orthorhombic Ag3Sn, (100) slab by r2SCAN meta-GGA => surface energy σ 0.71 J m⁻²
half-Heusler LiInSn (F-43m) by HSE06 hybrid DFT => computed bandgap 0.00 eV
Ca5Se4S (Immm) by r2SCAN meta-GGA => magnetic moment 0.00 μ_B/atom
MnCoCuGe2 (Pmma) by r2SCAN meta-GGA => magnetic moment 0.00 μ_B/atom
Mn4Al3 (C2/m) by r2SCAN meta-GGA => shear modulus of elasticity 57 GPa, tensile modulus 136 GPa
LiCd2InTe4 (I-42m) by r2SCAN meta-GGA => optical dielectric constant calculated with r2SCAN 6.91
HfZr2Ni (Cmcm) by r2SCAN meta-GGA => K0 112 GPa
K2Cu(SO4)2·6H2O (P21/c) by r2SCAN+U+rVV10 => K0 32 GPa
FePt5 (Cmmm) by r2SCAN meta-GGA => magnetic moment 0.87 μ_B/atom
NaGe3P3 (Pmc2_1) by r2SCAN meta-GGA => volume 22.8 Å3/atom [measured: volume = 22.51 Å³/atom (93 K, diffraction)]
EuAuGa (Pnma) by r2SCAN meta-GGA => K0 66 GPa
La2MgNiO6 (R-3) by HSE06 hybrid DFT => volume 11.3 Å3/atom
Ga2Si2O7 (P2_1/c) by r2SCANh => ΔHf -2.60 eV/atom
ZrTi2N3 (Immm) by r2SCAN meta-GGA => magnetic moment 0.00 μ_B/atom
NiGeP (P2_1/c) by r2SCAN meta-GGA => K0 132 GPa
Y4MgS7 (Cm) by the RPA on formation and cohesion (on r2SCAN's orbitals) => ACFDT-RPA formation energy -2.29 eV/atom, RPA cohesive energy 5.43 eV/atom